DFT results

Calculations on hexagonal diamond Si with PET-OMat-S (machine-learned potential) yield a volume of 20 Å³/atom. When Si (Fd-3m) is measured, the volume is 20.02 Å³/atom (diffraction).

With DFT-PBEsol, we obtain for B4 MgSe (at a pressure of 4.5 GPa) a volume of 24 Å³/atom.

Calculations on zincblende ZnO (uniaxial strain ε = +1.2% along [110]) with DFT (LDA) yield a volume of 12 Å³/atom. Experiment gives unstrained ZnO (P63mc) a volume of 11.80 Å³/atom (diffraction).

With optB86b-vdW, we obtain for YSeH (P-6m2) (uniaxial strain ε = +2.4% along [11-20]) a volume of 17 Å³/atom.

Calculations on Nb (uniaxial strain ε = -1% along [110]) with PET-OMAD-S (machine-learned potential) yield a volume of 18 Å³/atom. Measurements on unstrained Nb (Im-3m) find a volume of 17.98 Å³/atom (diffraction).

With DFT-PBE, we obtain for fcc Ir (Fm-3m) a volume of 14 Å³/atom. When it is measured, the volume is 14.15 Å³/atom (diffraction).

With DFT (LDA), we obtain for C15 YNi2 a volume of 14 Å³/atom. In experiments on it, the volume is 15.26 Å³/atom (diffraction).

Calculations on YC2 (P6/mmm) with DFT-PBEsol yield a volume of 10 Å³/atom. When YC2 (I4/mmm) is measured, the volume is 13.95 Å³/atom (diffraction).

With DFT-PBEsol, we obtain for ordered Cd0.5Zn0.5S (P-4m2) a volume of 22 Å³/atom.

Calculations on B2 CuZn (biaxially strained by -1% in the (111) plane) with DFT-r2SCAN yield a volume of 12 Å³/atom. In experiments on unstrained CuZn (Pm-3m), the volume is 12.77 Å³/atom (diffraction).

Calculations on orthorhombic SiS2 (uniaxial strain ε = +1.2% along [100]) with PBE+D3(BJ) yield a volume of 24 Å³/atom. When unstrained SiS2 (Ibam) is measured, the volume is 24.96 Å³/atom (diffraction).

Calculations on Rb4I3F (Pm-3m) with DFT (LDA) yield a volume of 41 Å³/atom.